Calculated properties

β-lead(II) oxide in #57, uniaxial strain ∥ [001]: +1.6%, transverse dimensions constant / rev-vdW-DF2 / energy relative to the unstrained structure: 1.222 meV per atom / uniaxial stress (tension positive): 1.532 GPa
C5H4N2O3Te2 in P-1 / mTASK / conduction-band effective mass: 3.15 m_e
YCoIn5 in P4/mmm, +2.4% uniaxial strain along [001], other dimensions held / r2SCAN / reflectance at 589 nm: 65.83 % / 589 nm refractive index: 3.804 / extinction coefficient at 589 nm: 4.631 / 193 nm refractive index: 0.790 / extinction coefficient at 193 nm: 2.252
ordered PbS0.2Se0.8 in #87 / LDA (remark: doubtful: the gap is so narrow that the bands may be inverted) / conduction-band effective mass: 0.11 m_e
V2CrS4Se2 in #156, biaxial ε_∥ = +2.25%, (0001) plane / rev-vdW-DF2 / unit cell dimension a: 3.240 Å / lattice parameter c: 18.44 Å / density: 4.357 g cm⁻³ / average nearest-neighbor distance: 2.393 Å / shortest Se–neighbor distance in the first coordination shell: 2.432 Å / maximum first-shell Se–neighbour separation r_max: 2.435 Å
BaAu5 in #191 / PBEsol / theoretical band-gap energy: 0.00 eV; vs lab value: band gap = 0 eV (a metal, no gap)
ScSb3Se4Te2, nanosheet, uniaxial strain of +1% in the sheet plane, transverse to the shortest primitive vector / r2SCAN (remark: doubtful) / IP: 5.86 eV
carbon ditelluride in #60, biaxial ε_∥ = +0.8%, (001) plane / HSEsol / theoretical band-gap energy: 1.61 eV
La2TaPt4Si3 in #115, fixed Ca2TaPt4Si3 cell / PET-OMat-S (machine-learned potential) / G_H: 52.44 GPa / Hill Young's modulus E_H: 142.8 GPa / c11: 233.2 GPa / c12: 116.1 GPa / c13: 157.9 GPa / c33: 229.7 GPa
wolframite-type magnesium tungstate / PBEsol / ΔH_f: -2.52 eV atom⁻¹; vs lab value: formation enthalpy = -345.2 kcal/mol (298 K)
ordered Cd0.4Zn0.6Se0.6Te0.4 in #160 / r2SCAN / volume: 27.5 Å³/atom
FeGa in #221 / PBEsol+SOC / net magnetic moment μ: 0.35 μB per atom
ordered CdBe2Se1.5Te1.5 in #156, biaxial ε_∥ = +2.4%, (0001) plane / HSE06 / volume: 24.3 Å³/atom
Rb2SrCaAsP in Pm, +1.5% uniaxial strain along [100] / r2SCAN / harmonic average of the effective mass of holes over crystal directions: 1.171 m_e / energy relative to the unstrained structure: 0.625 meV per atom / uniaxial stress (tension positive): 0.398 GPa
monoclinic zinc tungstate, ε_[001] = -1%, uniaxial / HSE06 / unit cell dimension a: 4.721 Å / b-axis lattice constant: 5.769 Å / lattice parameter c: 4.881 Å / density: 7.827 g cm⁻³ / average nearest-neighbor distance: 1.868 Å / shortest O–neighbor distance in the first coordination shell: 1.787 Å; vs lab value: ZnWO4 (wolframite, P2/c): a = 4.68, b = 5.712, c = 4.933 Å (powder x-ray diffraction, on the paper's own axes); unstrained ZnWO4 (sanmartinite (wolframite type), P2/c): density = 7.872 g/cm³ (298 K, X-ray density, X-ray diffraction)
tristrontium tungstate in #12, biaxial ε_∥ = +2%, (010) plane / r²SCAN0 / theoretical minimum vertical band gap: 5.629 eV